Calculated properties

ordered WSe1.25S0.75 (Cm), -3.6% (100) biaxial strain by PBE+D3(BJ) => longest W bond length in the first coordination shell 2.522 angstrom, strain perpendicular to the (100) plane 1.383 %
SnPbSTe (R3m), P = 2 GPa by PET-OMAD-S (machine-learned potential) => lowest ω_opt(Γ) (< 0 if imaginary) 63.57 cm⁻¹
Pb3As2O8 (C2) by DFT-PBEsol (remark: doubtful) => hole conductivity effective mass (directional harmonic mean) 2.057 m_e
lead titanate (R3m), under uniaxial strain of +2% in the [0001] direction by DFT (r2SCAN) => V/N 13 Å³/atom [observed: unstrained PbTiO3 (P4mm): volume = 12.68 Å³/atom (298 K, diffraction)]
LaCaNaBr6 (P312) by HSE06@PBE (remark: doubtful) => calculated VBM–CBM gap 7.2 eV
NiPtSi2 (Pmn21), under uniaxial strain of +3% in the [010] direction by LAK => calculated VBM–CBM gap 0.0 eV
YMn3Nb3Ge6 (P6mm), +1.6% biaxial strain in the (0001) plane, other dimensions held by MACE-MPA-0 (machine-learned potential) => total energy per atom referenced to zero strain 7.820 meV per atom, average in-plane stress (tensile positive) 4.393 GPa
Ni2IrGeSi2 (Pm) by PET-OMat-S (machine-learned potential) => VRH shear modulus G 69.53 GPa, Young's modulus (Voigt–Reuss–Hill average) 183.9 GPa, Poisson's ratio (Hill) 0.323, longitudinal wave velocity of the polycrystalline aggregate 5.343 km/s, v_t (polycrystal) 2.734 km/s, θ_D from the mean sound velocity 387.4 K
TcOsO6 (P4/mmm), under uniaxial strain of +1% in the [001] direction by DFT-PBEsol => mean strain normal to the load axis -0.092 %
Ga2Al3P3As2 (R3m), +2.25% uniaxial strain along [0001], other dimensions held by MACE-MPA-0 (machine-learned potential) => total energy per atom referenced to zero strain 5.229 meV per atom, uniaxial stress (tension positive) 3.364 GPa
Eu3O2S (P-3m1) by MACE-MPA-0 (machine-learned potential) => VRH shear modulus G 48.69 GPa, Young's modulus (Voigt–Reuss–Hill average) 120.3 GPa, C11 136.9 GPa, C12 49.50 GPa, C13 42.69 GPa, C33 138.9 GPa
MoAs (I41md), on the lattice of TaAs by rev-vdW-DF2 => density of states within about 0.2 eV of the Fermi energy 0.796 states/eV per atom, Fermi-surface average of v_F 3.169 10⁵ m/s
CuNiCo (Fmm2) by DFT (r2SCAN) => magnetic moment 0.9 μB/atom
GaAlO3 (Cm), +2% uniaxial strain along [010] by DFT-PBE => calculated VBM–CBM gap 2.9 eV [observed: GaAlO3 (alloy, R-3c): band gap = 6.45 eV (film, XPS energy-loss onset)]
Bi4MnHfCa2 (P-4m2), -0.75% (001) biaxial strain by DFT-PBEsol => strain perpendicular to the (001) plane 0.736 %
titanium monosulfide (P-6m2) by DFT (r2SCAN) => Fermi-surface average of v_F 2.635 10⁵ m/s